[GGA-PBEsol] V (Im-3m), +0.5% biaxial strain in the (001) plane: volume = 13.0 Å³ per atom; vs measured: unstrained V (Im-3m): volume 13.78 Å³/atom (diffraction)
[GGA-PBEsol] tetragonal TiTa₂C₃ (I4/mmm, tetragonal): volume = 10.6 Å³ per atom
[PET-OMAD-S (machine-learned potential)] tetragonal InAl₂SbAs₂ (I4̄m2, tetragonal): volume = 26.6 Å³ per atom
[GGA-PBE] Pt2Ga3 (P-3m1): volume = 17.0 Å³ per atom; vs measured: volume 15.95 Å³/atom (diffraction)
[GGA-PBEsol] hexagonal LiBC (P6₃/mmc, hexagonal): volume = 7.5 Å³ per atom
[PBE+D3(BJ)] rhombohedral MgZnO₂ (R3̄m, rhombohedral): volume = 9.6 Å³ per atom
[LDA] L12 AuCu3 (Pm-3m), at 8 GPa: volume = 12.0 Å³ per atom; vs measured: AuCu3 (Pm-3m) at ambient pressure: volume 13.08 Å³/atom (diffraction)
[PBE+D3(BJ)] tetragonal LaAlGe (I4₁md, tetragonal): volume = 22.8 Å³ per atom; vs measured: volume 23.23 Å³/atom (diffraction)
[r²SCAN] tetragonal TiTaAl₂ (P4/mmm, tetragonal): volume = 16.3 Å³ per atom
[GGA-PBEsol] tetragonal SnSi₅ (I4̄m2, tetragonal): volume = 22.2 Å³ per atom
[PET-OMAD-S (machine-learned potential)] YScGaN3 (P3m1): volume = 11.6 Å³ per atom
[PET-OMAD-S (machine-learned potential)] Ti4Fe3Re (Im-3m): volume = 13.1 Å³ per atom
[PET-OMat-S (machine-learned potential)] TiBr2 (Fm-3m): volume = 24.8 Å³ per atom
[r²SCAN] Hf2Pd (I4/mmm), +1% biaxial strain in the (001) plane: volume = 19.4 Å³ per atom; vs measured: unstrained Hf2Pd (I4/mmm): volume 19.48 Å³/atom (diffraction)
[GGA-PBE] hexagonal BP (P6₃/mmc, hexagonal): volume = 10.3 Å³ per atom; vs measured: BP (F-43m): volume 11.68 Å³/atom (diffraction)
[PBE+D3] rock-salt NaF (Fm-3m), -1% uniaxial strain along [111]: volume = 12.3 Å³ per atom; vs measured: unstrained NaF (Fm-3m): volume 12.49 Å³/atom (341 K, diffraction)
[r²SCAN] tetragonal Na₂HgO₂ (I4/mmm, tetragonal): volume = 15.3 Å³ per atom; vs measured: volume 15.49 Å³/atom (diffraction)
[PET-OMat-S (machine-learned potential)] wurtzite CdS: volume = 26.2 Å³ per atom; vs measured: volume 25.12 Å³/atom (diffraction)
[GGA-PBEsol] diamond-cubic Ge (Fd3̄m, cubic), 4 GPa: volume = 21.6 Å³ per atom; vs measured: Ge (Fd-3m) at ambient pressure: volume 22.64 Å³/atom (298 K, diffraction)
[GGA-PBE] hexagonal close-packed Lu: volume = 29.0 Å³ per atom; vs measured: volume 29.69 Å³/atom (diffraction)
[PET-OMat-S (machine-learned potential)] B2 ZrRu (Pm-3m), at 6 GPa: volume = 17.0 Å³ per atom; vs measured: ZrRu (Pm-3m) at ambient pressure: volume 17.21 Å³/atom (diffraction)
[GGA-PBEsol] MoSi2-type Ti₂Pd: volume = 15.5 Å³ per atom; vs measured: volume 16.00 Å³/atom (diffraction)
[LDA] zinc blende AlP (F4̄3m, cubic): volume = 20.0 Å³ per atom
[PBE+rVV10L] tetragonal Ca₃BN₃ (P4/mmm, tetragonal), biaxially strained by -3.6% in the (001) plane: volume = 13.9 Å³ per atom; vs measured: unstrained Ca3BN3 (P4/mmm): volume 14.78 Å³/atom (diffraction)
[r²SCAN+SOC] rhombohedral MoVC₂ (R3m, rhombohedral): volume = 12.0 Å³ per atom
[LDA] cubic Li₂O (Fm3̄m, cubic), 8 GPa: volume = 7.0 Å³ per atom; vs measured: Li2O (Fm-3m) at ambient pressure: volume 8.26 Å³/atom (diffraction)
[GGA-PBEsol] rock-salt KCl (Fm-3m): volume = 30.5 Å³ per atom; vs measured: volume 30.94 Å³/atom (diffraction)
[GGA-PBEsol] galena (PbS) (Fm-3m), at 1.5 GPa: volume = 25.1 Å³ per atom; vs measured: PbS (Fm-3m) at ambient pressure: volume 25.91 Å³/atom (150 K, diffraction)
[GGA-PBEsol] cubic WSi (Pm3̄m, cubic): volume = 13.9 Å³ per atom
[r²SCAN] hexagonal RuCu (P6̄m2, hexagonal): volume = 12.8 Å³ per atom
[GGA-PBEsol] rhombohedral Ba₂N (R3̄m, rhombohedral): volume = 33.3 Å³ per atom; vs measured: volume 35.03 Å³/atom (293 K, diffraction)
[LDA] cubic K₂WCl₆ (Fm3̄m, cubic): volume = 22.5 Å³ per atom